First-principles data

At the r²SCANh level, In-site Bi (Bi_In) (4-fold site) in tetragonal InTe in I4/mcm (substitution level 1/16) (remark: doubtful) shows a calculated maximum gap around the Fermi energy of 0.473 eV and a calculated highest occupied to lowest unoccupied eigenvalue gap of 0.473 eV. In the lab, undoped InTe (I4/mcm) shows a band gap of 0.22 eV (polycrystal, optical absorption).

At the DSH+SOC level, Cu-site Ag (Ag_Cu) in monoclinic KCuBi2S4 in P21 (substitution level 1/4) shows a calculated maximum gap around the Fermi energy of 1.034 eV and a calculated highest occupied to lowest unoccupied eigenvalue gap of 1.034 eV.

At the DD-r²SCANH level, neutral interstitial H (H_i) in monoclinic HCrO2 in Cc (periodic cell with 32 atoms) shows a calculated maximum gap around the Fermi energy of 2.905 eV and a calculated highest occupied to lowest unoccupied eigenvalue gap of 0.000 eV. In experiments on HCrO2 (phase not stated), the optical gap is 3.0 eV (n-type inner layer of passive film on Cr, pH 8.5 buffer, photocurrent spectroscopy).

According to HSE06, Ga-site In (In_Ga) in tetragonal GaN in P42/mnm (substitution level 1/16) has a calculated maximum gap around the Fermi energy of 2.947 eV and a calculated highest occupied to lowest unoccupied eigenvalue gap of 2.947 eV. Experiment gives undoped GaN (wurtzite, P63mc) a band gap of 3.42 eV (300 K).

At the HISS level, Ag substituting for Ta in wolframite-type GaTaO4 in P2/c (1 in 8) shows a calculated maximum gap around the Fermi energy of 3.326 eV and a calculated highest occupied to lowest unoccupied eigenvalue gap of 2.670 eV. Experimentally, undoped GaTaO4 (P2/c) has a band gap of 4.61 eV (powder, diffuse reflectance).

According to HSE06, Pt-site Sb (Sb_Pt) (site 3 of 4) in a sheet of Pt4S3Se5 (substitution level 1/12) has a calculated maximum gap around the Fermi energy of 1.649 eV and a calculated highest occupied to lowest unoccupied eigenvalue gap of 0.000 eV.

At the N12 level, Si-site B (B_Si) in chalcopyrite CdSiP2 (dopant: B, 10%) shows a calculated maximum gap around the Fermi energy of 1.472 eV and a calculated highest occupied to lowest unoccupied eigenvalue gap of 0.000 eV. In experiments on undoped CdSiP2 (chalcopyrite, I-42d), the band gap is 2.21 eV.

At the HISS level, cubic Ni2SiO4 in Fd-3m shows a calculated maximum gap around the Fermi energy of 5.877 eV, a calculated highest occupied to lowest unoccupied eigenvalue gap of 5.877 eV and a maximum site-projected spin moment of 1.765 Bohr magnetons. When Ni2SiO4 (Pnma) is measured, the ordered moment is 2.03 μB (for Ni, 2 K, neutron powder diffraction).

At the r²SCAN0 level, Si-site C (C_Si) in tetragonal ZrSiO4 in I41/amd (dopant: C, 12.5%) shows a calculated maximum gap around the Fermi energy of 7.341 eV and a calculated highest occupied to lowest unoccupied eigenvalue gap of 7.341 eV. When undoped ZrSiO4 (body-centred tetragonal, I41/amd) is measured, the band gap is 6.5 eV (approximate experimental value).

According to r²SCAN0, F-site O (O_F) in cubic Fr2NaTlF6 in Fm-3m (dopant: O, 4.17%) (remark: doubtful) has a calculated maximum gap around the Fermi energy of 5.178 eV.

According to CAM-B3LYP, a neutral Ba monovacancy (V_Ba) (8-fold site) in rhombohedral Ba6Ni5O15 in R32 (periodic cell with 26 atoms) has a calculated maximum gap around the Fermi energy of 4.911 eV, a calculated highest occupied to lowest unoccupied eigenvalue gap of 4.911 eV, a total spin magnetic moment of the cell of 2 Bohr magnetons and a maximum site-projected spin moment of 1.220 Bohr magnetons.

According to SCAN+rVV10, a neutral S monovacancy (V_S) (site 4 of 5) in rhombohedral MgZn5S5Se in R3m (periodic cell with 36 atoms) has a calculated maximum gap around the Fermi energy of 1.912 eV and a calculated highest occupied to lowest unoccupied eigenvalue gap of 1.912 eV.

According to TM, cubic AlF3 in Pm-3m has a calculated maximum gap around the Fermi energy of 7.597 eV and a calculated highest occupied to lowest unoccupied eigenvalue gap of 7.597 eV. In the lab, AlF3 (R-3c) shows a band gap of 11.0 eV (approximate value).

According to HSE06, a neutral Se monovacancy (V_Se) (next to 1 Cd and 3 Mg) in trigonal Mg2Cd4S3Se3 in P3m1 (periodic cell with 48 atoms) has a calculated maximum gap around the Fermi energy of 1.834 eV and a calculated highest occupied to lowest unoccupied eigenvalue gap of 1.834 eV.

According to HSE06, Zn-site Cd (Cd_Zn) in a sheet of ZnPS3 (substitution level 1/6) has a calculated maximum gap around the Fermi energy of 3.811 eV and a calculated highest occupied to lowest unoccupied eigenvalue gap of 3.811 eV.

According to HSE06, O-site Se (Se_O) (site 4 of 7) in triclinic Ag2S2O7 in P-1 (dopant: Se, 3.57%) has a calculated maximum gap around the Fermi energy of 3.375 eV and a calculated highest occupied to lowest unoccupied eigenvalue gap of 3.375 eV.

At the DD-RSH-CAM level, I-site Cl (Cl_I) in triclinic NaH4O2I in P-1 (substitution level 1/6) shows a calculated maximum gap around the Fermi energy of 6.778 eV and a calculated highest occupied to lowest unoccupied eigenvalue gap of 6.778 eV.

At the SOGGA11-X level, As substituting for S (site 1 of 4) in CdHgSSe in Cm (1 in 8) shows a calculated maximum gap around the Fermi energy of 1.105 eV and a calculated highest occupied to lowest unoccupied eigenvalue gap of 0.000 eV.

According to HSE06, O-site N (N_O) (site 1 of 3) in B-V2O5 (dopant: N, 3.33%) has a calculated maximum gap around the Fermi energy of 2.033 eV, a calculated highest occupied to lowest unoccupied eigenvalue gap of 2.033 eV, a total spin magnetic moment of the cell of 1 Bohr magnetons and a maximum site-projected spin moment of 0.823 Bohr magnetons. Experimentally, undoped V2O5 (Pmmn) has a band gap of 2.24 eV (single crystal, semiconducting state).

According to B3LYP, As substituting for Sb in CsNaSb in I4/mmm (1 in 10) (remark: doubtful) has a calculated maximum gap around the Fermi energy of 0.864 eV and a calculated highest occupied to lowest unoccupied eigenvalue gap of 0.864 eV.

According to HSE06, Cu substituting for Pb (next to 6 Te) in Pb2SnSTe2 in P3m1 (1 in 8) has a calculated maximum gap around the Fermi energy of 0.813 eV and a calculated highest occupied to lowest unoccupied eigenvalue gap of 0.000 eV.

At the HSE06 level, Ta-site vanadium in double perovskite Sr2YTaO6 (substitution level 1/4) shows a calculated maximum gap around the Fermi energy of 3.591 eV and a calculated highest occupied to lowest unoccupied eigenvalue gap of 3.591 eV. Measurements on undoped Sr2YTaO6 (P21/c) find a band gap of 4.7 eV (powder, diffuse reflectance).

At the rVV10 level, rhombohedral In2Ga2S3Se in R3m shows a calculated maximum gap around the Fermi energy of 0.390 eV and a calculated highest occupied to lowest unoccupied eigenvalue gap of 0.390 eV.

According to LC-ωPBE, Ta-site Re (Re_Ta) in trigonal Ba3SrTa2O9 in P-3m1 (substitution level 1/4) (remark: doubtful: the moment doesn't fit the electron count, so bands are partly filled on this k-mesh) has a calculated maximum gap around the Fermi energy of 2.875 eV, a calculated highest occupied to lowest unoccupied eigenvalue gap of 0.000 eV, a total spin magnetic moment of the cell of 1 Bohr magnetons and a maximum site-projected spin moment of 0.907 Bohr magnetons.

At the DD-PBE0 level, Te4O9 in R-3 shows a calculated maximum gap around the Fermi energy of 3.837 eV and a calculated highest occupied to lowest unoccupied eigenvalue gap of 3.837 eV.

At the HSE06 level, neutral Ge on the C site (Ge_C) (site 2 of 2) in orthorhombic Ge3Si2C3 in Fmm2 (periodic cell with 40 atoms) shows a calculated maximum gap around the Fermi energy of 0.965 eV and a calculated highest occupied to lowest unoccupied eigenvalue gap of 0.965 eV.

At the PBEsol level, a neutral Ba monovacancy (V_Ba) (11-fold site) in monoclinic Ba2SiS4 in P21/m (periodic cell with 28 atoms) (remark: doubtful: the moment doesn't fit the electron count, so bands are partly filled on this k-mesh) shows a calculated maximum gap around the Fermi energy of 3.090 eV and a calculated highest occupied to lowest unoccupied eigenvalue gap of 0.000 eV.

According to HSE06+D3(BJ), a neutral S-on-Sb antisite (next to 2 S and 4 Te) in Sb2STe2 in P-1 (30-atom cell) has a calculated maximum gap around the Fermi energy of 0.512 eV and a calculated highest occupied to lowest unoccupied eigenvalue gap of 0.000 eV.

At the HSE06 level, triclinic Ca2NiTe4O10Cl2 in P-1 shows a calculated maximum gap around the Fermi energy of 4.139 eV, a calculated highest occupied to lowest unoccupied eigenvalue gap of 4.139 eV and a maximum site-projected spin moment of 1.699 Bohr magnetons.

According to HSE06, monoclinic RhTaO4 in P2/c has a calculated maximum gap around the Fermi energy of 2.311 eV and a calculated highest occupied to lowest unoccupied eigenvalue gap of 2.311 eV.

According to DSH, Ca-site Ag (Ag_Ca) in cubic perovskite RbCaH3 (substitution level 1/8) (remark: doubtful: the k-mesh, or the interpolation on it, may be too coarse) has a calculated maximum gap around the Fermi energy of 1.832 eV, a calculated highest occupied to lowest unoccupied eigenvalue gap of 1.832 eV, a total spin magnetic moment of the cell of 1 Bohr magnetons and a maximum site-projected spin moment of 0.244 Bohr magnetons.

At the DD-RSH-CAM level, Ag substituting for Mg in MgZn2S2Se in Cm (1 in 6) shows a calculated maximum gap around the Fermi energy of 2.680 eV, a calculated highest occupied to lowest unoccupied eigenvalue gap of 0.800 eV, a total spin magnetic moment of the cell of 1 Bohr magnetons and a maximum site-projected spin moment of 0.322 Bohr magnetons.